| Crystal | Space group | Functional | Bulk modulus B0 [GPa] | experimental value |
|---|---|---|---|---|
| Ge4TeSe3 | R3m | r2SCAN+rVV10 | 37 | Ge4TeSe3 (alloy, P63mc): bulk modulus = 20 GPa (synchrotron powder XRD in a diamond anvil cell) |
| rock-salt PbTe | - | r2SCAN+rVV10 | 45 | bulk modulus = 39.8 GPa |
| EuAu₂ | Imma | r2SCAN meta-GGA | 71 | - |
| Ca2Pd2Al | Immm | r2SCAN meta-GGA | 66 | - |
| Zr₂IrGa₂ | P4/mnc | r2SCAN meta-GGA | 146 | - |
| Zr4C3N | R-3m | r2SCAN meta-GGA | 237 | - |
| Sr₂Ag₅Zn₄ | Fmmm | r2SCAN meta-GGA | 61 | - |
| Sr2P7I | P213 | r2SCAN+rVV10 | 34 | - |
| Sr4Ru2O9 | P321 | r2SCAN meta-GGA | 95 | - |
| ScIr₇ | Fm3̄m | r2SCAN meta-GGA | 323 | - |
| Ti₂ZnN MAX phase | - | r2SCAN meta-GGA | 153 | - |
| Sc₂Rh₃Zn₂ | C2/m | r2SCAN meta-GGA | 128 | - |
| YB₅O₉ | P2₁/c | r2SCAN meta-GGA | 94 | - |
| double perovskite Sr₂HoRuO₆ | - | r2SCAN meta-GGA | 154 | - |
| CrRu₅ | Cm | r2SCAN meta-GGA | 281 | - |
| Rb₆InP₃S₁₄ | C2/c | r2SCAN+rVV10 | 19 | - |